Computed values

ordered GaAs$_{0.5}$P$_{0.5}$ in Cm, uniaxially strained by +2% along [001] by HSE06@PBE → theoretical minimum vertical band gap 1.775 eV; vs measured: GaAs0.5P0.5 (alloy, F-43m): smallest direct gap = 2.04 eV (polycrystal, 1e+17 carriers per cm³, 300 K, electroreflectance)
γ-K$_2$CO$_3$ by r2SCAN → theoretical minimum vertical band gap 4.574 eV
ordered Cd$_{0.5}$Zn$_{0.5}$Te in R3m by mBJ → theoretical minimum vertical band gap 1.762 eV
tetragonal ZrOS in P4/nmm, +2% biaxial strain in the (001) plane by HSE06 → theoretical minimum vertical band gap 1.783 eV
B1 BaTe, -4.5% uniaxial deformation along [111], cell otherwise fixed by GW (G0W0 from PBE) → theoretical minimum vertical band gap 2.712 eV
β-ZrNCl, (0001) plane strained biaxially by -4.5%, remaining dimensions unchanged by rev-vdW-DF2 → theoretical minimum vertical band gap 2.568 eV; vs measured: unstrained ZrNCl (R-3m): smallest direct gap = 3.4 eV (at an unstated temperature, by optical absorption)
SnPbSeTe in Pmn21, at 6 GPa by rev-vdW-DF2 (remark: doubtful: the gap is so narrow that the bands may be crossed or inverted) → theoretical minimum vertical band gap 0.418 eV
ScInO$_3$ in I4/mcm by r2SCAN+rVV10 → theoretical minimum vertical band gap 1.786 eV